Computed values

* hydroxylated (0001) slab of wurtzite ZnO (bridging OH: 5.6 nm⁻²), surface Zn atom (bonded to 3 O, and to N of the adsorbate; 0.7 Å below the adsorbate-free surface's top heavy atom) beside the adsorbed product of the step O-H* + Zr(NMe2)4 → O-Zr(NMe2)3* + HNMe2, surface concentration Γ = 0.92 nm⁻²: r2SCAN+rVV10 (remark: the slab has an unscreened polarization field; the product may have lower forms) minimum Zn–O bond length 2.10 Å, maximum bond distance r_max(Zn–O) 2.20 Å, r(Zn_surf–N_ads) 2.16 Å
* unsupported (111) nanosheet comprising 5 cationic layers of m-HfO2 (P21/c), HF coverage of 4 per 49 Å² on each side: r2SCAN+rVV10 (remark: not checked against measurements) tensile surface stress along the 7.26 Å in-plane lattice vector (compression negative) -1.35 N/m, surface stress perpendicular to the 7.26 Å cell edge (tensile positive) -0.36 N/m, absolute value of the shear surface stress τxy with x parallel to the 7.26 Å lattice vector 0.11 N/m
* silicon (space group Fd-3m), ordered alloy with B substituting for 1 of 8 Si atoms, neutral Si7B supercell, space group P-43m, (111)[11-2] shear, all other stress components relaxed: r²SCAN length of the most stretched Si–Si bond at 17.5% shear strain 2.401 Å, length of the most stretched Si–Si bond at 21% shear strain 2.415 Å, length of the most stretched Si–Si bond at 24.5% shear strain 2.433 Å, length of the most stretched Si–Si bond at 28% shear strain 2.456 Å, length of the most stretched Si–Si bond at 31.5% shear strain 2.473 Å, length of the most stretched Si–Si bond at 35% shear strain 2.528 Å
* amorphous In-Ga-Zn oxide (In:Ga:Zn = 5:1:6), Zn atom (bonded to 4 O; 3.81 Å from the defect) at an O vacancy (charge +2; the missing O was bonded to 4 In; nearest metals In at 1.7 Å, In at 2.1 Å, In at 2.3 Å, In at 2.5 Å and Zn at 3.2 Å): LAK on r2SCAN geometries (remark: such values missed their lab check; a learned potential made the glass; includes a lasting rearrangement of the glass) ⁶⁷Zn NMR quadrupolar coupling parameter C_Q -31.6 MHz
* single Ga atom on freestanding 1H-phase MoSe2 monolayer with both Se atoms removed from each of two neighbouring columns: r2SCAN+rVV10 (remark: not checked against measurements; leaving the opening costs more) permeation barrier across the sheet, referenced to the landing site 0.12 eV
* perovskite terbium scandate: DD-PBE0 on r2SCAN+rVV10 geometries (remark: 4f levels left out) calculated bandgap 6.7 eV [measured: TbScO3 (Pnma): band gap 5.61 eV (film, ellipsometry)]
* gas-phase C2F5Br fragmenting into CF3CFBr and atomic fluorine, parent molecule: bromopentafluoroethane: PBE0-D3(BJ)//ωB97X-D3(BJ) (remark: not checked against measurements) dissociation energy at 0 K 4.77 eV
* isolated neutral Sr–Rh atom pair, lowest-energy state found, zero impact parameter, as a function of c.m. collision energy: scalar-relativistic LDA (remark: not checked against measurements) internuclear separation at closest approach for E = 1 eV 1.695 Å, internuclear separation at closest approach for E = 3 eV 1.642 Å, internuclear separation at closest approach for E = 10 eV 1.521 Å, internuclear separation at closest approach for E = 30 eV 1.351 Å, internuclear separation at closest approach for E = 100 eV 1.120 Å, internuclear separation at closest approach for E = 300 eV 0.903 Å
* initially clean beta-Si3N4(10-10) after adsorption of 1.5 × 10¹⁴ HCl molecules/cm², reaction HCl(g) → HCl(surface, split or whole), surface area of 1.32 nm² per cell: (RPA+rSE)@PBEsol//r2SCAN+rVV10 (remark: not checked against measurements; a rebuilt layer, which a real surface needn't reach) cumulative average reaction energy up to this coverage, starting from zero -4.09 eV
* acid hydrolysis of the Si-O bond in SiF3-OB(OH)2 (a borosilicate glass cluster model) with H3O⁺ in aqueous solution, 3 additional explicit water molecules, 1 M etchant, associative pathway, not the lowest path found: r2SCAN-D4/SMD//B3LYP-D4 (remark: this method missed its lab check; rough, as a constrained structure stands in for a saddle; probably too high, as the hydronium must stay beside the bond) ΔG‡ at 25 °C (maximum rise in G from the reactants or any prior minimum) 70.4 kJ/mol
* Al (space group Fm-3m), Mn-N pair (Mn on Al's site and interstitial N), 108-site supercell, 4.33 Å apart, sharing 1 host neighbour, N beside 4 Al: PBEsol on rescaled r2SCAN geometries (remark: not checked against measurements; takes r2SCAN's k-mesh correction, which is too large for this functional; may not be converged with the k-mesh) binding energy (positive for attraction) 0.080 eV
* hydroxyl-terminated cubic bixbyite In2O3(111) carrying 3.4 bridging OH groups per nm², after 0.6 OH groups per nm² were each replaced by one Br, surface area of 1.78 nm² per cell: r2SCAN+rVV10 number of cleaved back bonds in the supercell 0.0